First-principles data

Task: estimate the LDA result for Lu2C3N6 in R-3c.
Answer: volume 14.6 Å³ per atom
In the lab, it shows a volume of 15.13 Å³/atom (293 K, diffraction).

Q: What does LDA give for Nb5Mo3C4 in Cm, #8?
A: The near-Fermi-level density of states (DOS, window half-width ≈ 0.4 eV) is 0.447 states/eV per atom.

Q: What does GFN1-xTB (tight binding) give for AgCu8 in I4/mmm, #139?
A: The bulk elastic modulus is 80 GPa.

Q: What does GGA-PBEsol give for ordered Zr0.5Ti0.5 in P4/mmm, #123?
A: The crystallographic density D_x is 5.941 g/cc, the average nearest-neighbor distance ⟨d_NN⟩ is 3.004 angstrom, the mean interatomic distance between zirconium and its 12 nearest neighbouring atoms is 3.019 angstrom and the mean interatomic distance between titanium and its 12 nearest neighbouring atoms is 3.019 angstrom.

Task: estimate the r²SCAN result for AgAuCuSbSe4 in P222, #16 (on the lattice of AgAuCuSbTe4).
Answer: lowest ω_opt(Γ) (< 0 if imaginary) -81.59 1/cm

Q: What does GGA-PBEsol give for Ti2Se3 in R-3c, #167 (remark: without LO-TO splitting)?
A: The highest Γ-point phonon frequency is 310 1/cm.

Q: What does r²SCAN give for In7P3As4 in R3m?
A: The E_f is -0.38 eV/atom.

Task: estimate the r2SCAN+rVV10 result for CrNbWN3 in P3m1, #156 (remark: not the ground state; doubtful).
Answer: near-Fermi-level density of states (DOS, window half-width ≈ 0.2 eV) 0.607 states/eV per atom

Task: estimate the LDA result for ordered In0.5Ga0.5Se0.5Te0.5 in P3m1, #156 (-1.5% biaxial strain in the (0001) plane).
Answer: energy difference ΔE with respect to the unstrained lattice 3.535 meV per atom and average in-plane stress (tensile positive) -1.280 GPa

Q: What does GGA-PBEsol give for AuAg4Sn in Pm, #6?
A: The near-Fermi-level density of states (DOS, window half-width ≈ 0.4 eV) is 0.272 states/eV per atom.

Task: estimate the MACE-MPA-0 (machine-learned potential) result for CdZrGeO5 in C2/c, #15.
Answer: E_f -2.30 eV/atom

Task: estimate the r²SCAN result for RbBe2BO3F2 in R32, #155.
Answer: crystallographic density D_x 2.958 g/cc, average nearest-neighbor distance ⟨d_NN⟩ 1.602 angstrom, unit-cell edge length a 4.442 angstrom, c-axis lattice parameter 19.74 angstrom and average distance from the Rb site to its 6 nearest neighbors 2.832 angstrom
In experiments on it, a = 4.434, c = 19.758 Å (R32, single crystal, X-ray diffraction).

Task: estimate the PET-OMat-S (machine-learned potential) result for Ag2GeSe2Te in Cmc21.
Answer: bulk elastic modulus 42 GPa

Q: What does CHGNet 0.3.0 (machine-learned potential) give for NbV3Ni8 in Immm, #71?
A: The lowest ω_opt(Γ) (< 0 if imaginary) is -86.60 1/cm.

Q: What does r²SCAN give for GaAlSSe2 in Cc, #9 (-4.5% biaxial strain in the (001) plane)?
A: The lowest ω_opt(Γ) (< 0 if imaginary) is 65.98 1/cm.

Q: What does r²SCAN give for AgTl2TaO4 in Cm, #8?
A: The E_f is -1.63 eV/atom.

Task: estimate the r2SCAN+D3(BJ) result for LuScSe2BrCl in Pmm2 (remark: doubtful).
Answer: harmonic mean of the directional hole effective masses 0.609 m₀

Task: estimate the HSE result for AgCuCdSiTe4 in I-4, #82 (+1% biaxial strain in the (110) plane).
Answer: c-axis lattice parameter 12.33 angstrom, crystallographic density D_x 5.642 g/cc, average nearest-neighbor distance ⟨d_NN⟩ 2.623 angstrom, shortest Te–neighbor distance in the first coordination shell 2.542 angstrom, longest center-to-vertex distance in the Te coordination polyhedron 2.891 angstrom and relative change in the (110) interplanar spacing -0.766 %

Q: What does r2SCAN+rVV10 give for SeS (selenium monosulfide) in P1, #1 (+1.5% biaxial strain in the (010) plane) (remark: doubtful: it relaxed to a cell whose proportions differ from the given one's by over 8%)?
A: The energy difference ΔE with respect to the unstrained lattice is 1.945 meV per atom and the average in-plane stress (tensile positive) is 0.817 GPa.

Q: What does HSE give for Nb (niobium) in Fddd, #70?
A: The near-Fermi-level density of states (DOS, window half-width ≈ 0.2 eV) is 0.899 states/eV per atom and the mean magnitude of the group velocity on the Fermi surface is 6.392 10⁵ m/s.

Task: estimate the GGA-PBEsol result for CaAlBiO in P6_3mc, #186 (remark: without LO-TO splitting).
Answer: highest Γ-point phonon frequency 749 1/cm

Q: What does GGA-PBEsol give for zinc-blende CdSe in F-43m (+1% biaxial strain in the (110) plane) (remark: without LO-TO splitting)?
A: The highest Γ-point phonon frequency is 166 1/cm.
When unstrained CdSe (zincblende, F-43m) is measured, the zone-centre TO phonon is 169 cm⁻¹ (300 K).

Task: estimate the r2SCAN+D3(BJ) result for Mo3S3Se2Te in P3m1, #156 (+1.6% uniaxial strain along [1-100], other dimensions held).
Answer: lowest ω_opt(Γ) (< 0 if imaginary) 20.75 1/cm

Task: estimate the TPSS result for Sc4Sb3Se in Pm-3m, #221.
Answer: E_f -1.17 eV/atom